DFT results

cubic spinel Zn₂GeO₄; r²SCAN+rVV10; volume 10.2 Å³/atom; vs measured: Zn2GeO4 (R-3): volume 13.41 Å³/atom (diffraction)